Relaxed structures from a DFT study of interstitial Zn in Dy2O3 (Ia-3)

They can include metastable forms and reference structures, such as a clean host or a free molecule. Learned potentials proposed many of the starting structures, and made any amorphous part.

A periodic cell (Dy32O48Zn), relaxed in r2SCAN with forces of up to 0.13 eV/Å left:
81
Lattice="0 0 -10.5989 0 10.5989 0 10.5989 0 0" pbc="T T T"
Dy 0.006 5.228 -10.587
Dy 5.21 10.595 -10.547
O 6.816 3.918 -9.584
O 1.499 6.646 -9.566
O 3.763 1.38 -9.54
O 9.073 9.19 -9.454
O 9.536 1.457 -9.324
O 1.101 3.766 -9.255
O 6.347 6.789 -9.261
O 9.237 6.332 -9.162
O 4.213 9.086 -9.217
O 6.654 1.047 -9.105
O 3.948 4.249 -9.149
O 1.324 9.534 -9.142
Dy 5.306 2.656 -8.305
Dy 10.589 7.908 -8.316
Dy 8.268 0 -7.978
Dy 2.339 5.286 -7.983
Dy 7.622 5.314 -8.018
Dy 2.988 10.583 -7.997
Dy 10.592 2.665 -7.698
Dy 5.308 7.928 -7.661
O 1.442 1.141 -6.921
O 9.235 4.255 -6.846
O 3.957 6.323 -6.825
O 6.662 9.531 -6.817
O 4.286 1.472 -6.698
O 6.371 3.788 -6.699
O 1.07 6.799 -6.701
O 9.557 9.063 -6.633
O 9.172 1.354 -6.431
O 1.494 3.947 -6.379
O 6.825 6.672 -6.371
O 3.785 9.217 -6.361
Dy 0.194 10.567 -5.588
Dy 2.688 2.346 -5.352
Dy 0.004 5.317 -5.352
Dy 7.903 8.248 -5.363
Dy 7.981 2.925 -5.324
Dy 5.334 5.277 -5.328
Dy 2.664 7.574 -5.316
Dy 5.303 10.595 -5.333
O 6.772 1.348 -4.263
O 3.841 3.923 -4.291
O 1.49 9.204 -4.307
O 9.12 6.757 -4.249
O 1.112 1.517 -4.021
O 9.567 3.832 -3.991
O 4.273 6.768 -3.958
O 6.396 9.067 -3.911
O 3.954 1.041 -3.842
O 6.7 4.225 -3.849
O 1.399 6.28 -3.833
Zn 9.792 10.512 -3.119
Dy 5.311 2.647 -3.031
Dy 0.036 7.839 -2.881
Dy 3.016 5.274 -2.672
Dy 8.313 5.266 -2.679
Dy 2.352 10.589 -2.697
Dy 7.33 10.514 -2.463
Dy 0.05 2.721 -2.383
Dy 5.254 7.902 -2.299
O 9.172 1.186 -1.666
O 9.102 9.18 -1.71
O 6.705 6.34 -1.556
O 1.408 4.243 -1.513
O 3.922 9.566 -1.522
O 4.272 3.786 -1.402
O 9.669 6.571 -1.414
O 1.195 9.055 -1.423
O 6.27 1.477 -1.339
O 1.438 1.329 -1.125
O 9.113 3.892 -1.071
O 3.809 6.647 -1.061
O 6.541 9.159 -0.913
Dy 8.079 7.705 -0.201
Dy 10.455 10.425 -0.145
Dy 7.946 2.316 -0.03
Dy 2.652 2.95 -0.047
Dy 5.342 5.307 -0.023
Dy 2.654 8.263 -0.005
